DFT results

Compound & Symmetry & Case & Functional & Remark & Result & experimental value \\
\hline
rock-salt NaBr & Fm-3m & - & GGA-PBE & - & Hill-averaged Poisson ratio 0.257; aggregate compressional wave velocity V_P 3.331 km s⁻¹; v_t (polycrystal) 1.905 km s⁻¹; Debye temperature Θ_D from the average sound velocity 208.5 K & Poisson's ratio 0.26, longitudinal speed of sound 3.357 km/s (rock salt, 298 K, Hill average of single-crystal elastic constants, ultrasonic pulse), transverse speed of sound 1.89 km/s (at 298 K), Debye temperature 225 K (measured at about half the Debye temperature) \\
rhombohedral CdGeN2 (cadmium germanium nitride) & R-3m & - & GGA-PBEsol & - & electron effective mass 0.11 m₀ & - \\
gamma-CuTi-type TiAg & - & - & GGA-PBEsol & without LO-TO splitting & highest-frequency Γ mode without LO–TO splitting 301 cm-1 & - \\
tetragonal Fe2ZrSi2 & I4/mmm & - & PET-OMAD-S (machine-learned potential) & - & bulk modulus B_0 182 GPa & - \\
cubic In4P3Sb & P-43m & - & LDA & - & average volume per atom 27 Å^3/atom & - \\
ZnSe (zinc monoselenide) & - & - & MS2 & - & average volume per atom 23 Å^3/atom & volume 22.55 Å³/atom (diffraction) \\
tetragonal GaAl2P3 & I-4m2 & - & GW (G0W0 from PBE) & doubtful: the k-mesh, or the interpolation on it, may be too coarse & calculated smallest valence-to-conduction band gap at the same k-point 2.595 eV & - \\
tetragonal B3N2P & I-4m2 & - & GGA-PBEsol & - & bulk modulus B_0 274 GPa & - \\
rock-salt TiC & Fm-3m & - & MACE-MPA-0 (machine-learned potential) & without LO-TO splitting & highest-frequency Γ mode without LO–TO splitting 461 cm-1 & - \\
trigonal TaWMoAs3 & P3m1 & - & GGA-PBEsol & - & (ρλ)_ab 14.58 10⁻¹⁶ Ω m²; ρλ along the c-axis 10.99 10⁻¹⁶ Ω m²; Hill-averaged Poisson ratio 0.264; aggregate compressional wave velocity V_P 5.480 km s⁻¹; v_t (polycrystal) 3.103 km s⁻¹; Debye temperature Θ_D from the average sound velocity 405.8 K & - \\
tetragonal TaTiMo & I4mm & - & SevenNet-0 (machine-learned potential) & - & bulk modulus B_0 192 GPa & - \\
rhombohedral GaBAsSb & R3m & biaxially strained by +2.4% in the (0001) plane & GGA-PBEsol & without LO-TO splitting & highest-frequency Γ mode without LO–TO splitting 601 cm-1 & - \\
rock-salt InSe & Fm-3m & - & WC & - & electronic density of states near the Fermi level (within about 0.2 eV) 0.499 states/eV per atom; avg. Fermi velocity v_F 8.359 10⁵ m/s; free-carrier plasma energy averaged over all directions 6.527 eV; ρ_0λ averaged over transport directions 10.80 10⁻¹⁶ Ω m² & - \\
beta-brass (CuZn) & - & biaxially strained by +2% in the (111) plane & SevenNet-0 (machine-learned potential) & - & softest optical mode frequency at q = 0 (negative if unstable) 163.0 cm-1 & - \\
orthorhombic WMo & Cmmm & - & EAM (force field) & - & average volume per atom 16 Å^3/atom & - \\
antifluorite dilithium selenide & Fm-3m & P = 2 GPa & GW (G0W0 from PBEsol) & - & calculated bandgap energy 4.3 eV & - \\
ZnSiN2 & P3m1 & -1% biaxial strain in the (10-10) plane & GGA-PBEsol & - & direction-averaged hole mass m_h (harmonic mean) 0.647 m₀; shear modulus (VRH average) 94.33 GPa; E_VRH 244.4 GPa; energy relative to the unstrained structure 2.880 meV per atom; average of the two in-plane principal stresses (tension taken as positive) -3.941 GPa & - \\
ZnTe (zinc telluride) & - & +2% uniaxial strain parallel to [111] & GGA-PBE & - & calculated bandgap energy 1.2 eV & unstrained ZnTe (cubic, F-43m): band gap 2.25 eV (300 K) \\
AlSb & F-43m & - & GGA-PBEsol & - & calculated smallest valence-to-conduction band gap at the same k-point 1.456 eV & smallest direct gap 2.3 eV (300 K) \\
cubic RbK3I4 & Pm-3m & - & PET-OMAD-S (machine-learned potential) & - & shear modulus (VRH average) 5.17 GPa; E_VRH 13.39 GPa; highest zone-center phonon frequency of the computed cell 91.37 cm-1; E_mix (ref. KI and RbI, both Fm-3m) 4.470 meV per atom; Hill-averaged Poisson ratio 0.296; aggregate compressional wave velocity V_P 2.320 km s⁻¹ & - \\
cubic KAg3Br4 & Pm-3m & - & GGA-PBEsol & - & average volume per atom 25 Å^3/atom & - \\
Ni3S2 & R32 & - & GGA-PBEsol & - & formation enthalpy -0.5 eV per atom & formation enthalpy -47.5 kcal/mol, or -0.412 eV/atom (298 K, H2-H2S equilibrium) \\
hcp scandium & P63/mmc & -4.5% uniaxial strain parallel to [0001] & GGA-PBEsol & without LO-TO splitting & highest-frequency Γ mode without LO–TO splitting 271 cm-1 & unstrained Sc (P63/mmc): highest zone-centre phonon 230.5 cm⁻¹ (inelastic neutron scattering) \\
KF & Fm-3m & - & PET-OMAD-S (machine-learned potential) & - & average volume per atom 19 Å^3/atom & volume 19.11 Å³/atom (diffraction) \\